First-principles data

## tetragonal Bi2CdSr [I4/mmm]
r2SCAN+rVV10 results
volume: 30.9 Å³/atom

## tetragonal GaAg2Se2Br [I-4m2]
DFT-HSE06 results
volume: 26.7 Å³/atom

## L12 TiAl3 [Pm-3m]
DFT-r2SCAN results
volume: 15.5 Å³/atom

## ZnS [P3m1]
DFT-r2SCAN results
volume: 19.6 Å³/atom
measured: volume = 19.78 Å³/atom (diffraction)

## tetragonal Ir3Fe [P4/mmm]
DFT-r2SCAN results
volume: 13.7 Å³/atom

## K3Bi2(AsO4)3 [C2/c]
DFT-r2SCAN results
volume: 15.4 Å³/atom
measured: volume = 15.38 Å³/atom (293 K, diffraction)

## tetragonal Ni4Ho3CaB16 [I-4m2]
DFT-PBEsol results
volume: 9.8 Å³/atom

## Na2Mg(CO3)2 [P-3]
DFT-r2SCAN results
volume: 11.4 Å³/atom
measured: Na2Mg(CO3)2 (R-3): volume = 10.52 Å³/atom (diffraction)

## PtCu2Au7AlO2 [P3m1]
DFT-r2SCAN results
volume: 14.6 Å³/atom

## KAgMg2F6 [P4/mmm]
DFT-r2SCAN results
volume: 12.3 Å³/atom

## tetragonal BiTi [P4/nmm]
DFT-r2SCAN results
volume: 25.2 Å³/atom

## orthorhombic AuLi3S2 [Ibam]
r2SCAN+rVV10 results
volume: 16.8 Å³/atom
measured: volume = 17.04 Å³/atom (153 K, diffraction)

## tetragonal CuTcSc2 [P4/mmm]
DFT-r2SCAN results
volume: 17.0 Å³/atom

## tetragonal ThBiHoO2 [I4mm]
DFT-PBEsol results
volume: 19.6 Å³/atom

## hexagonal SnCuLu [P6_3mc]
DFT-PBEsol results
volume: 19.8 Å³/atom

## cubic GaPdRhTi [F-43m]
DFT-r2SCAN results
volume: 14.5 Å³/atom

## orthorhombic Sn2LiAs3 [Cmc2_1]
DFT-r2SCAN results
volume: 27.1 Å³/atom

## NbNi4Ga3 [Im-3m]
DFT-r2SCAN results
volume: 12.7 Å³/atom

## monoclinic CrPS4 [C2/m]
r2SCAN+rVV10 results
volume: 20.2 Å³/atom
measured: CrPS4 (C2): volume = 20.16 Å³/atom (diffraction)

## tetragonal ordered Ga2Ge0.5Si0.5Te [I-4]
DFT-r2SCAN results
volume: 26.2 Å³/atom

## orthorhombic Sn2PbSe3 [Cmc2_1]
r2SCAN+rVV10 results
volume: 27.6 Å³/atom

## tetragonal LaSbS [P4/nmm]
DFT-r2SCAN results
volume: 26.6 Å³/atom

## cubic Bi4Pt4Li7 [P-43m]
r2SCAN+rVV10 results
volume: 17.7 Å³/atom

## trigonal InPt2Se3 [P-3m1]
r2SCAN+rVV10 results
volume: 21.1 Å³/atom